(C3H6O)(Br2) (C2/c): theory against experiment

Volume: calculated: r²SCAN+D4 13.26 Å³/atom; r²SCAN+rVV10 12.83 Å³/atom | experiment: 14.02 Å³/atom (200 K, diffraction)